Calculated properties

cubic Laves phase ScAl2 / PBE / unit-cell parameter a 7.587 Å [observed: a = 7.58 Å (powder XRD)]
potassium metaborate (KBO2) [R-3c] / HSEsol / volume 14.0 Å^3/atom [observed: volume = 14.37 Å³/atom (diffraction)]
NaCl-type lithium iodide / SCAN / compression modulus 22 GPa [observed: bulk modulus = 19.2 GPa]
rhenium heptoxide (Re2O7) [P212121] / HSE06+D3 (remark: D3 may have made this false) / ΔH_f -1.39 eV per atom [observed: formation enthalpy = -1250 kJ/mol (298 K)]